- cubic MgMnIn2F6 (Fm-3m, no. 225): PBEsol+DMFT calculated band gap 3.6 eV
- cubic PdPtSr2 (Fm-3m, no. 225): PET-OMAD-S (machine-learned potential) formation energy -0.6 eV per atom
- monoclinic Zn2MgRbKSe4 (Cm, no. 8): DFT (PBEsol) static dielectric constant 15
- tetragonal Ga3In2As5 (I-4m2, no. 119): r2SCAN meta-GGA volume 25 Å³ per atom
- tetragonal SnCuNi2 (I-4m2, no. 119): DFT (PBEsol) elastic constant C13 151.9 GPa, elastic constant C33 205.3 GPa, elastic constant C44 66.94 GPa, Drude plasma energy (mean over directions) 6.131 eV, Drude plasma energy (in the basal plane) 6.043 eV, Drude plasma energy (along c) 6.302 eV
- hexagonal close-packed titanium: DFT-LDA volume 16 Å³ per atom [experiment: volume 17.66 Å³/atom (diffraction)]
- ST12 germanium: TASK calculated band gap 1.0 eV
- cubic AuSr2 (Fm-3m, no. 225): r2SCAN meta-GGA formation energy -0.5 eV per atom